## tetragonal PtLaBa2 (P4/nmm)
r2SCAN+rVV10 results
density: 5.62 g/cm³
energy above competing phases: 22 meV/atom
cohesive energy: 4.30 eV/atom
states at Fermi level: 0.54 per eV per atom

## tetragonal Sr4Na2N (I41/amd)
DFT (r2SCAN) results
calculated band gap: 0.00 eV

## monoclinic Ag2CeTl2S4 (C2/m)
AMSET (on HSE06's bands) results
mobility of electrons in the photodiode: 0.4 cm²/(V s)
mobility of holes in the photodiode: 3.5 cm²/(V s)

## orthorhombic La4O4SeS2 (Amm2)
DFT (r2SCAN) results
electronic permittivity by r2SCAN: 5.62

## Y4SnTe3 (Cmmm)
r2SCAN+rVV10 results
formation energy: -1.45 eV per atom

## MnPtSb (F-43m)
DFT (r2SCAN) results
largest atomic moment: 4.13 μB
magnetisation: 0.81 T
size of the spin polarisation at Fermi level: 43 %
lead of parallel spins over the best other order: 123 meV per magnetic atom
measured: ordered moment = 4.02 μB (for Mn, XMCD sum rules), saturation magnetisation = 0.691 T (bulk value, approximate)

## tetragonal AlHf4P (111) (P4/mcc)
DFT (r2SCAN) results
surface energy: 2.16 J/m²

## monoclinic Ga2InSb3 (Cc)
r2SCAN+rVV10 results
bulk modulus: 52 GPa

## tetragonal BeAg2GeTe4 (I-4)
r2SCAN+rVV10 results
lattice thermal conductivity in its best direction at 300 K by the Boltzmann equation in r2SCAN: 1.71 W/(m K)

## VO(PO4) (P4/n)
DFT (r2SCAN) results
formation energy: -2.43 eV per atom
measured: VO(PO4) (phase not stated): formation enthalpy = -1658.5 kJ/mol (298 K)

## monoclinic Rb2Ge2S5 (C2/c)
r2SCANh, of the electrons alone, at long wavelengths results
birefringence: 0.029
refractive index: 1.874

## rhombohedral Mn3NiMgO8 (R-3m)
Boltzmann equation in r2SCAN+U results
share of the lattice thermal conductivity that is tunnelling between modes at 300 K by the Boltzmann equation in r2SCAN+U: 1.91 %
mean width of the phonons, as a share of their frequency, in r2SCAN+U at 300 K: 0.9 %

## monoclinic Ta2Te4O13 (Pc)
DFT (r2SCAN) results
shear modulus: 32 GPa
Young's modulus: 81 GPa

## trigonal Sn2LiTe3 (10-11) (P-3m1)
r2SCAN+rVV10 results
work function: 4.70 eV

## monoclinic AlNiTeO6 (Pc)
r2SCANh results
calculated least direct gap: 1.75 eV
calculated band gap with spin-orbit coupling: 1.28 eV
density: 5.87 g/cm³
energy above competing phases: 52 meV/atom

## orthorhombic Sn5Sc2 (Pmmn), wavelength: 633, thickness: 10
DFT (PBEsol) results
mean absorption of a small sphere in water from 400 to 700 nm: 12.1 μm² per μm³
mean absorption of a small sphere in water from 700 to 1350 nm: 3.3 μm² per μm³
mean ε2 of the transitions between bands from 800 to 2500 nm: 58.5

## As2Te2Se (R-3m)
an independent-particle absorption spectrum (r2SCAN+rVV10, shifted to G0W0's gap) results
long-wave birefringence by independent particles: 0.872
spread of the onset of absorption between polarisations: 0.01 eV
long-wave refractive index by independent particles: 5.95
electronic permittivity by independent particles: 35.40
limiting solar efficiency of a film 100 nm thick: 18.4 %
calculated height of the onset of absorption above the band gap: 0.23 eV

## monoclinic RuScSr2O6 (C2/m)
DFT (r2SCAN) results
lead of the lowest order, collinear or not, over parallel spins: 65 meV per magnetic atom

## tetragonal Sn2BeMgP4 (I-4)
DD-r2SCANH with spin-orbit coupling results
excess of the least direct gap over the band gap by DD-r2SCANH: 0.07 eV

## orthorhombic ScBi2S4Br (100) (Pnma)
r2SCAN+rVV10 results
surface energy: 0.39 J/m²

## orthorhombic HfCs2S3 (Cmcm)
r2SCAN+rVV10 results
volume: 32.8 Å³ per atom

## La2Zn2O5 (Pnma), gap: HSE06, wavelength: 589, thickness: 500
r2SCAN with independent particles and HSE06's gap, at 589 nm results
refractive index at 589 nm, if that lies below the direct gap: 2.06
birefringence at 589 nm, if that lies below the direct gap: 0.036

## perovskite BiSrO3, temperature: 300, bands: hse06, carriers: holes, doping: 19
AMSET without the carriers' screening of phonons (r2SCAN's bands fitted to HSE06's, with spin-orbit coupling) results
mobility of holes at 300 K by AMSET: 22 cm²/(V s)
mobility of holes at 300 K by AMSET along the second-best axis: 30 cm²/(V s)
share of polar phonons in the pure crystal's scattering of holes at 300 K: 94 %
rate at which polar phonons scatter holes in the pure crystal at 300 K: 89.1 per ps
mobility with 10¹⁹ holes per cm³ at 300 K by AMSET: 18 cm²/(V s)
conductivity with 10¹⁹ holes per cm³ at 300 K by AMSET: 29 S/cm

## orthorhombic Sn3La7N2 (Cmmm)
DFT (PBEsol) results
magnetic moment: 0.00 μB per atom